With r²SCAN, we obtain for TaSrKO4 [P4/nmm, #129] a volumetric mass density of 5.91 g/cm^3, an E_compound − E_competing phases of -1 meV atom⁻¹ and a cohesion energy of 6.14 eV per atom.
With a calculation of effective masses (r2SCAN on HSE06's structure, without spin-orbit coupling), we obtain for Ca5Sb2O2 [I4/mmm, #139] a smallest principal effective mass of holes of 0.44 m0, a largest principal effective mass of holes of 2.59 m0, a vertical energy spacing from the valence band edge to the next band below of 0.00 eV, a minimum energy separation to the next conduction band for states near the CBM of 0.78 eV, a minimum splitting between the top two valence bands near the VBM of 0.00 eV and a direction-averaged effective mass of electrons or holes, whichever is heavier (r2SCAN) of 0.61 m0.
With r2SCAN+rVV10, Reuss's bound at 300 K, we obtain for AgNaTe [P4/nmm, #129] a r2SCAN+rVV10 bulk modulus (Reuss average) at room temperature of 30.2 GPa.
Calculations on NbZrYN3 [P3m1, #156] with r2SCAN+rVV10, for the best-conducting or the mean polarisation yield a lowest plasmon resonance energy (max-conductivity or avg. polarization) of 3.11 eV.
With HSE06, we obtain for SrO [P6_3/mmc, #194] a calculated energy band gap of 4.67 eV. Measurements on SrO (Fm-3m) find a band gap of 5.7 eV.
With isotropic Eliashberg theory in PBEsol, we obtain for Ti4PbC2Bi [P-6m2, #187] a T_c (isotropic Migdal–Eliashberg) of 0.0 K.
With HSE06, we obtain for Cd2Cl3 [C2/m, #12] a calculated energy band gap of 3.10 eV.
With r²SCAN, we obtain for Na2ZnSnS4 [I-4] an electron density-of-states effective mass of 0.36 m0, an electron effective mass in the lightest direction of 0.37 m0, a m*_e along the heaviest axis of 0.38 m0, an energy of the next band above the CBM at the same k-point, relative to the CBM of 1.59 eV, a valence-band DOS effective mass of 0.95 m0 and a smallest principal effective mass of holes of 0.59 m0.
Calculations on Zn4RbAs2P [P4/mmm, #123] with HSE06 yield a calculated energy band gap of 0.59 eV.
With r2SCAN+rVV10, we obtain for TiKO2 [R-3m, #166] a largest atomic magnetic moment of 0.66 μ_B, a magnetization of 0.00 T, an absolute DOS spin polarization at E_F of 0.0 % and an energy by which FM order is favored over the best competing order of -4 meV per magnetic atom.
Calculations on CdBaCl4 [I4_1/a, #88] with the Wannier-Mott model (on r2SCAN's masses and permittivity) yield an effective Bohr radius of the Mott-Wannier exciton of 4.1 Å and an exciton binding energy in the hydrogenic Wannier model of 0.587 eV.
Calculations on ZrSiS [I4/mmm, #139] with linear response in PBEsol yield a λ_ep of 0.30.
Calculations on MoNbAgO6 [P-1, #2] with r²SCAN yield a volume per atom of 13.7 Å3/atom.
Calculations on BeSnO3 [R-3c] with HSE06 yield a calculated smallest valence-to-conduction band separation at the same k-point of 4.53 eV, a volumetric mass density of 5.82 g/cm^3 and an E_compound − E_competing phases of 95 meV atom⁻¹.
With r²SCAN, we obtain for Ca2RhH6 [P4/mmm] a volumetric mass density of 3.39 g/cm^3, an E_compound − E_competing phases of -4 meV atom⁻¹, a cohesion energy of 3.27 eV per atom and a Fermi-level density of states of 0.05 per eV per atom.
With r2SCAN, of the electrons alone, at long wavelengths, we obtain for GeOsS [Pmn21] a refractive index (RI) of 4.080 and a birefringence Δn of 0.445.
Calculations on NaAg(NO3)2 [R-3] with HSE06 yield a calculated smallest valence-to-conduction band separation at the same k-point of 3.98 eV.
With r²SCAN, we obtain for IrScH3 [Cmcm, #63] a net magnetic moment μ of 0.00 Bohr magnetons per atom.
Calculations on Hf2N2Se [P6_3/mmc, #194] with HSE06 yield a volume per atom of 14.9 Å3/atom.
Calculations on Cd2SrAs2 [P-3m1, #164] with r2SCAN+rVV10 yield a volumetric mass density of 6.03 g/cm^3, an E_compound − E_competing phases of -93 meV atom⁻¹ and a cohesion energy of 2.93 eV per atom.
Calculations on zincblende GaSb [F-43m, #216] with r2SCAN+rVV10 yield a maximum thickness-extensional electromechanical coupling k_t² of 0.4 %, a maximum longitudinal piezoelectric coefficient d_33 of 2.9 pC/N, a maximum longitudinal piezoelectric constant e_33 of 0.26 C/m², a maximum longitudinal piezoelectric voltage coefficient of 20.2 mV m/N, a hydrostatic piezoelectric strain constant of 0.0 pC/N and a highest piezoelectric charge constant in shear of 5.1 pC/N.
With PBEsol, we obtain for InAc [Pm-3m, #221] an electrical resistivity anisotropy ratio (max/min) of 1.00, a phonon-limited electrical resistivity at room temperature in the lowest-resistivity direction of 44.51 uOhm cm and a ρ(300 K) for 8 nm × 8 nm wire of 72.1 uOhm cm.
With r²SCAN, we obtain for Ag2Tl2SiS4 [Ibam, #72] an ε_elec from r2SCAN of 7.23.
With r2SCAN+rVV10, we obtain for AlHgS2 [C2/m, #12] a volume per atom of 23.2 Å3/atom.